Calculated properties

Crystal  Symmetry  Case  experiment  Theory  Remark  Result
tetragonal ordered Al₀.₇₅In₀.₂₅Te  I4̄2m  -  -  PET-OMat-S (machine-learned potential)  -  formation energy -0.11 eV/atom
tetragonal AlCoMn₂  P4mm  -  -  SCAN  -  computed bandgap energy 0.00 eV
tetragonal Ga₄Cu₂Fe  I4/mmm  (100)-plane biaxial strain: -3%, cell clamped out of plane  -  r2SCAN  without LO-TO splitting  highest-frequency Γ mode without LO–TO splitting 336 cm^-1
monoclinic InTl₂H₃F₆  C2/m  -  -  LDA  -  harmonic average of the effective mass of holes over crystal directions 2.295 mₑ
tetragonal Ni₂RhTi  I4/mmm  -  -  LDA  -  formation energy -0.49 eV/atom
orthorhombic InLiF₄  Cmmm  -  -  PET-MAD-S 1.6 (machine-learned potential)  without LO-TO splitting  highest-frequency Γ mode without LO–TO splitting 527 cm^-1
tetragonal ordered MgGe₀.₅Si₀.₅P₂  I4̄  -  -  r2SCAN  without LO-TO splitting  highest-frequency Γ mode without LO–TO splitting 470 cm^-1
hexagonal ZnRu₃  P6̄m2  -1% isotropic strain within the (101̄0) plane  -  HISS  -  computed bandgap energy 0.00 eV
orthorhombic Cu₂S₃  Fdd2  -  -  PET-OMat-S (machine-learned potential)  without LO-TO splitting  highest-frequency Γ mode without LO–TO splitting 333 cm^-1
VN2S6  R3  -  -  r2SCAN+D3(BJ)  -  N(E) within ~0.2 eV of EF 0.388 states/eV per atom
15R-SiC  R3m  P = 10 GPa  SiC (15-layer polytype, R3m): size of the birefringence 0.0474 (doped, at 584 nm, interference fringes in a prism); SiC (15R, R3m) at ambient pressure: electronic permittivity 6.52 (in the basal plane, 300 K), refractive index 2.69 (at 589.5 nm, along c, 300 K)  PBEsol  -  minimum optical phonon frequency ω_min at the Γ point (imaginary modes negative) 161.3 cm^-1; mean high-frequency relative permittivity 7.088; direction-averaged n(0) 2.662; refractive index difference ne − no 0.053
trigonal WTaSe₂Te₂  P3m1  -  -  rVV10  -  minimum optical phonon frequency ω_min at the Γ point (imaginary modes negative) 18.16 cm^-1
Mg3Pd2AuGa3  P-62m  -  -  HSE06  doubtful: it includes the strain energy of another functional's geometry  formation energy -0.58 eV/atom
LiAgGa2Te4  I-4  +3.6% uniaxial strain along [110]  -  r2SCAN+D4  -  strain energy 4.588 meV/atom; longitudinal stress in uniaxial tension (+) or compression (−) 1.339 GPa
tetragonal In₂ZnAg₃  P4/mmm  -  -  r2SCAN  -  N(E) within ~0.2 eV of EF 0.271 states/eV per atom; directionally averaged bare plasma frequency 7.866 eV; intraband plasma frequency ωp (E ∥ ab) 8.226 eV; c-axis Drude plasma frequency 7.090 eV; direction-averaged resistivity scaling figure of merit (ρ0λ) 10.66 10⁻¹⁶ Ω m²; ρλ figure of merit for basal-plane transport 9.980 10⁻¹⁶ Ω m²
monoclinic ZrSe₂  P2₁/m  -  ZrSe2 (P-3m1): band gap 1.18 eV  HSE06  -  computed bandgap energy 1.29 eV
rhombohedral AgCuLa₂  R3m  -  -  HSE06  -  computed bandgap energy 0.00 eV
orthorhombic MoHf₂Si₆  C222  -  -  rSCAN  -  computed bandgap energy 0.00 eV
pyrite-type ZnO₂  -  +0.5% isotropic strain within the (110) plane  unstrained ZnO2 (Pa-3): density 5.5 g/cm³  r2SCAN  -  ρ_calc 5.560 g cm⁻³; mean nearest-neighbor separation 1.687 Å; shortest center-to-vertex distance in the O coordination polyhedron 1.482 Å; longest O bond length in the first coordination shell 1.483 Å; strain perpendicular to the (110) plane -0.437 %
orthorhombic NiCuMo₂  Pmm2  using the Mo₂IrNi cell parameters  -  HISS  -  computed bandgap energy 0.00 eV
trigonal ordered Rb₀.₅Cs₀.₅ZnAs  P3̄m1  -  -  optB88-vdW  doubtful: the gap is so narrow that the bands may be inverted  harmonic average of the effective mass of holes over crystal directions 0.051 mₑ
cubic GaPdRhMg  F4̄3m  -  -  HSE06  -  formation energy -0.89 eV/atom
monoclinic SrBaRaSe₃  C2/m  -  -  PET-MAD-S 1.6 (machine-learned potential)  -  isotropic aggregate VS 2.100 km/s; θD from elastic constants 210.5 K
LiFeO3  R-3  -  -  HSE06  -  computed direct gap Eg,dir 2.893 eV; highest spin magnetic moment among all atomic sites 2.677 μB
orthorhombic VTi₂Si₃  Amm2  P = 8 GPa  -  r2SCAN  -  average volume per atom 13.2 Å³ per atom
rhombohedral ordered Hg₀.₂Zn₀.₈S₀.₂Se₀.₈  R3m  -  -  r2SCAN  -  minimum optical phonon frequency ω_min at the Γ point (imaginary modes negative) 21.84 cm^-1; c-axis κ_lat at 300 K 0.611 W/mK
triclinic ZrNa₂Li₂S₃Se  P1  -  -  LDA  -  computed direct gap Eg,dir 2.294 eV
c-BP  -  +4.5% shear deformation between [110] and [001]  -  GFN1-xTB (tight binding)  -  strain energy 12.01 meV/atom; tangential stress 7.143 GPa
cubic SnAu₇  Fm3̄m  using the Pt₇Sn cell parameters  -  r2SCAN  -  mean nearest-neighbor separation 2.816 Å; average of the 12 shortest interatomic distances from the Au site 2.816 Å
beta-AgMgSb  -  +0.75% isotropic strain within the (100) plane  -  HSE06  -  minimum optical phonon frequency ω_min at the Γ point (imaginary modes negative) 43.97 cm^-1
tetragonal MgRb₂H₄  I4/mmm  -  -  HSE06  -  computed direct gap Eg,dir 4.621 eV
tetragonal SnZn₆Nb  P4/mmm  -  -  MACE-MPA-0 (machine-learned potential)  -  minimum optical phonon frequency ω_min at the Γ point (imaginary modes negative) 35.90 cm^-1